First-principles data

cubic Laves phase LaPt2
functional: rVV10
net spin moment: 0.00 μB per atom

Rb2CuVS4 in Fddd, no. 70
functional: PBE
mean atomic volume: 28.0 Å^3/atom
experimental value: volume = 26.55 Å³/atom (293 K, diffraction)

Er2CdS4 in Fd-3m
functional: r2SCAN
lattice constant a: 11.148 Å
experimental value: a = 11.135 Å (spinel)

Pb2Nb2O3(SeO3)4 in C2/c, no. 15
functional: MS2
computed lowest direct bandgap: 2.90 eV

CsCeCdSe3 in Cmcm, no. 63
functional: B3LYP
computed lowest direct bandgap: 3.29 eV
experimental value: band gap = 2.4 eV (orthorhombic)

Al in Fm-3m
functional: PBEsol
lattice constant a: 4.015 Å
experimental value: a = 4.04 Å

boron subphosphide (B6P) in R-3m, no. 166
functional: vdW-DF-cx
formation energy: -0.29 eV atom⁻¹
experimental value: formation enthalpy = -0.19204 eV/atom (298 K, from white phosphorus; uncertainty up to 25 kcal/mol; assumed Debye temperature used, vapour equilibrium)

antifluorite Be2B in Fm-3m
functional: LAK
single-crystal elastic constant C33: 269 GPa
single-crystal elastic constant C44: 145 GPa
single-crystal elastic constant C66: 145 GPa

rock-salt HfN in Fm-3m
functional: vdW-DF2
mean atomic volume: 12.4 Å^3/atom
experimental value: volume = 11.53 Å³/atom (diffraction)

Lu5In3 in P63/mcm
functional: r2SCAN
mean atomic volume: 26.8 Å^3/atom

CuAl2-type diiron boride
functional: optB88-vdW
lattice constant a: 5.045 Å
c-axis lattice parameter: 4.236 Å
experimental value: a = 5.109, c = 4.249 Å (tetragonal I4/mcm, 0 K)

beta-cadmium tellurite, on the r2SCAN structure
functional: HSE06
computed lowest direct bandgap: 3.93 eV

MgO in Fm-3m
functional: revTPSS
remark: without LO-TO splitting
ω_max(Γ): 392 cm⁻¹
experimental value: highest zone-centre phonon = 401 cm⁻¹ (rocksalt, powder, IR absorption)

gallium nitride (GaN)
functional: revPBE
high-frequency dielectric constant: 6.09
experimental value: electronic permittivity = 5.3

cotunnite-type stannous chloride
functional: r2SCAN
lattice constant a: 8.062 Å
cell parameter along the b axis: 4.284 Å
c-axis lattice parameter: 9.683 Å
experimental value: a = 7.793, b = 4.43, c = 9.207 Å (diffraction, on the paper's own axes)

1T-hafnium ditelluride
functional: vdW-DF-cx
lattice constant a: 3.891 Å
c-axis lattice parameter: 6.610 Å
experimental value: a = 3.951, c = 6.658 Å

rock-salt RbCl in Fm-3m
functional: vdW-DF2
formation energy: -2.24 eV atom⁻¹
experimental value: formation enthalpy = -430.5 kJ/mol (298 K)

Ruddlesden-Popper Ba3Zr2S7 in P42/mnm, no. 136, on the r2SCAN+rVV10 structure
functional: HSE06 with spin-orbit coupling
computed lowest direct bandgap: 1.65 eV
experimental value: band gap = 1.28 eV (single crystal, 295 K, photoluminescence peak)

Mo2C in Pbcn
functional: PBE0
mean atomic volume: 12.2 Å^3/atom

HoPO4 in I41/amd
functional: HSEsol
mean atomic volume: 11.5 Å^3/atom
experimental value: volume = 11.86 Å³/atom (diffraction)

GdPdBi in F-43m
functional: r²SCAN+D4
bulk modulus B_0: 87 GPa

cubic rubidium hexabromotellurate
functional: PBEsol
formation energy: -1.05 eV atom⁻¹

monoclinic CuF2 in P21/c
functional: MS2
lattice constant a: 3.369 Å
cell parameter along the b axis: 4.531 Å
c-axis lattice parameter: 5.315 Å
unit-cell angle β: 120.23 deg
experimental value: a = 3.294, b = 4.568, c = 5.358 Å (4.2 K, neutron powder diffraction, on the paper's own axes)

beta-gallium(III) oxide in C2/m, no. 12
functional: LDA
lattice constant a: 12.135 Å
cell parameter along the b axis: 3.016 Å
c-axis lattice parameter: 5.751 Å
unit-cell angle β: 103.75 deg
experimental value: a = 12.21, b = 3.04, c = 5.8 Å (monoclinic beta, on the paper's own axes)

mullite-type BiMn2O5
functional: vdW-DF3-opt2
mean atomic volume: 11.5 Å^3/atom
experimental value: volume = 11.59 Å³/atom (diffraction)

Tl-2212 (Tl-2212)
functional: r2SCAN
mean atomic volume: 14.8 Å^3/atom
experimental value: volume = 14.52 Å³/atom (diffraction)

CaFe4Sb12 skutterudite
functional: RPBE
longitudinal acoustic velocity (v_L): 4.39 km/s
transverse sound velocity v_t: 2.55 km/s
Debye temperature θ_D: 292 K

antifluorite Li2Te in Fm-3m
functional: MS2
mean atomic volume: 22.4 Å^3/atom
experimental value: volume = 22.93 Å³/atom (diffraction)

α-dysprosium
functional: revTPSS
single-crystal elastic constant C33: 89.5 GPa
single-crystal elastic constant C44: 26.0 GPa
single-crystal elastic constant C66: 26.5 GPa
experimental value: C33 = 78.71 GPa (hexagonal, single crystal, 298 K), C44 = 24.7 GPa (single crystal, 300 K), C66 = 26.4 GPa (hexagonal, single crystal, 4.2 K)

xenotime yttrium phosphate in I41/amd, no. 141
functional: HSE06+D3
remark: the highest of several in any direction
ω_LO(q → 0): 1218 cm⁻¹

CdI2-type titanium dichloride
functional: PBE+D3
lattice constant a: 3.258 Å
c-axis lattice parameter: 6.253 Å
experimental value: a = 3.56, c = 5.87 Å (CdI2 type)

Co3O4 in Fd-3m
functional: LAK
remark: in its own antiferromagnetic order
net spin moment: 0.00 μB per atom